Simulation summary

- Sc2InBN4 [Cm], +1.5% biaxial strain in the (010) plane: DFT-r2SCAN electron effective mass 0.20 m_0
- GeS2O6 [P2_1/c]: DFT-r2SCAN electron effective mass 0.64 m_0
- NbScCl8 [P2]: DFT (LDA) (remark: doubtful) electron effective mass 2.66 m_0
- high quartz (SiO2), -3% biaxial strain in the (0001) plane: DFT-PBEsol electron effective mass 0.52 m_0; vs experimental value: SiO2 (amorphous): electron mass 0.5 m_e (film, tunnelling effective mass, thermally grown thin oxide, Fowler-Nordheim tunnelling)
- hexagonal BN, +3.38% shear strain between [11-20] and [1-100]: rev-vdW-DF2 electron effective mass 0.52 m_0
- ordered In0.5Ga0.5P [Cm], +0.75% uniaxial strain along [100]: DFT-PBEsol electron effective mass 0.07 m_0; vs experimental value: In0.5Ga0.5P (alloy, F-43m): electron mass 0.092 m_e (film, optically detected cyclotron resonance)
- Ti2ScKO6 [Pmm2]: DFT-PBE (remark: doubtful) electron effective mass 1.38 m_0
- SnZrS2Se2 [P3m1], +2% uniaxial strain along [1-100], other dimensions held: PBE+D3(BJ) (remark: doubtful) electron effective mass 0.44 m_0
- BiSbSe3, 2D form, +1.5% biaxial strain in its plane: DFT-PBE electron effective mass 0.11 m_0
- ordered Sc0.2Ga0.4Al0.4N [R3m], at 2.5 GPa: DFT-PBEsol electron effective mass 0.24 m_0
- vacancy-ordered double perovskite SnRb2Br6 [Fm-3m]: GLLB-SC electron effective mass 0.41 m_0
- PbAs2CSe5 [P3m1]: GLLB-SC (remark: doubtful: the gap is so narrow that the bands may be inverted) electron effective mass 0.16 m_0
- NbPO5 [Cc], on the lattice of NbSbO5: DFT-PBE electron effective mass 0.76 m_0
- ordered W0.25Mo0.75S1.5Se0.5 [Cm], +3% biaxial strain in the (100) plane: DFT-PBE electron effective mass 0.60 m_0
- SnO2 [P3_121]: DFT-PBE electron effective mass 0.37 m_0; vs experimental value: SnO2 (P42/mnm): electron mass 0.3 m_e (density-of-states)
- Cu3TeS3Cl [R3m]: DFT-PBE electron effective mass 0.37 m_0
- ordered AlP0.25As0.75 [Cm], -1.5% biaxial strain in the (001) plane: DFT-PBEsol electron effective mass 0.34 m_0
- ordered Hf0.5Zr0.5GeO4 [I-4], +1.6% biaxial strain in the (001) plane, other dimensions held: DFT-PBEsol electron effective mass 0.76 m_0
- W3MoO12 [P4], -2% biaxial strain in the (001) plane: DFT-PBE (remark: doubtful) electron effective mass 0.26 m_0
- ordered AlP0.8As0.2 [Imm2], -2% uniaxial strain along [100]: DFT-PBEsol electron effective mass 0.32 m_0
- GeGa2Sb2S7 [P3m1]: rVV10 electron effective mass 0.35 m_0
- anti-CdCl2-type Cs2O [R-3m], -3.6% biaxial strain in the (0001) plane: MS2 electron effective mass 0.41 m_0
- AgGaSSe [Pc], P1 order with 50% unlike pairs: DFT-r2SCAN electron effective mass 0.12 m_0
- Al2TlKCl8 [Cmmm]: DFT-PBEsol electron effective mass 0.61 m_0